| crystal | symmetry | system | theory | remark | result | measured |
|---|---|---|---|---|---|---|
| KTlCl$_2$ | P-3m1 | - | PBEsol | - | CBM effective mass 0.43 m_e | - |
| HfPtSi | F-43m | at 16 GPa | PBE0 | - | computed bandgap energy 2.56 eV | - |
| L12 Fe$_3$Ni | Pm-3m | - | PBE | - | average DOS within approximately ±0.2 eV of the Fermi level 1.360 states/eV per atom; average Fermi velocity 2.648 10⁵ m/s; near-E$_F$ spin polarization 16.66 %; maximum local spin moment 1.852 μ_B | - |
| LiBiHf$_2$O$_6$ | C2/m | - | PW91 | - | CBM effective mass 1.58 m_e | - |
| Bi$_8$Te$_9$ | R-3m | ε_[11-20] = +0.75%, uniaxial | GFN1-xTB (tight binding) | - | total energy per atom referenced to zero strain 0.169 meV atom⁻¹; uniaxial stress (tension positive) 0.235 GPa | - |
| Ti$_3$Al$_5$ | Pmmm | ε_[100] = -1%, uniaxial | PBEsol | - | average DOS within approximately ±0.2 eV of the Fermi level 0.576 states/eV per atom; total energy per atom referenced to zero strain 0.867 meV atom⁻¹; uniaxial stress (tension positive) -1.548 GPa | - |
| Fe$_{13}$Mn$_3$ | P4/mmm | - | PBEsol | - | average DOS within approximately ±0.4 eV of the Fermi level 1.121 states/eV per atom; near-E$_F$ spin polarization 42.28 %; maximum local spin moment 2.224 μ_B | - |
| HgPNI$_2$ | Amm2 | under 3 GPa pressure | optB88-vdW | doubtful: the k-points may have missed a band edge, or a crossing of bands | CBM effective mass 0.71 m_e | - |
| GeSiCSn | R3m | - | rev-vdW-DF2 | - | average DOS within approximately ±0.2 eV of the Fermi level 0.380 states/eV per atom; average Fermi velocity 7.986 10⁵ m/s | - |
| Cs$_2$SrV$_4$O$_{12}$ | P4/mmm | under 6 GPa pressure | PBEsol | - | cell volume per atom 16.8 Å^3/atom | Cs2SrV4O12 (P4/mmm) at ambient pressure: volume = 18.41 Å³/atom (diffraction) |
| SnSi3C2Ge2 | Pm | - | r2SCAN | - | cell volume per atom 16.6 Å^3/atom | - |
| Cu2GaAlO4 | P-3m1 | +2% uniaxial strain along [0001] | revPBE+D3(BJ) | - | CBM effective mass 0.52 m_e | - |